| Compound | Symmetry | System | Theory | Calculated band gap [eV] | observed |
|---|---|---|---|---|---|
| ordered SrCaSi0.5Ge0.5 | Pmn2_1 | - | MS2 | 0.60 | - |
| fluorite-type CoSi2 | - | - | r2SCAN+rVV10 | 0.00 | - |
| ordered Sc0.5In0.25Al0.25N | Pmmm | - | GW (G0W0 from PBE) | 1.72 | - |
| BN | P-6m2 | sheet, 2 layers | HSE06@PBE | 5.72 | BN (P-6m2): optical gap = 5.83 eV (film, 1 layer, UV-vis absorption) |
| Cu2HfP2 (0001) surface | P-3m1 | t_film = 18.3 Å | r2SCAN meta-GGA | 0.00 | - |
| WP2 (010) surface | Cmc2_1 | t_film = 22.3 Å | BLYP | 0.00 | bulk WP2 (Cmc21): band gap = 0 eV (a metal, no gap) |
| Pb2SeTe | R-3m | (11-20) surface, 9.0 Å film | r2SCAN meta-GGA | 1.31 | bulk PbSe0.5Te0.5 (alloy, Fm-3m): band gap = 0.3 eV (300 K, optical gap) |
| SnGe | Pmma | (001) surface, 18.5 Å film, hydrogen-capped | DFT-LDA | 0.00 | - |
| Ga2NAs | P3m1 | (11-20) surface, 7.3 Å film | RPBE | 0.61 | - |
| In2GaSb3 | Imm2 | (010) surface, 20.3 Å film | LAK | 0.58 | - |
| MnFeP2Te6 | - | ultrathin sheet | HSEsol | 0.00 | - |
| Ti2ZrNbSi8 | Cm | - | GGA-PBEsol | 0.00 | - |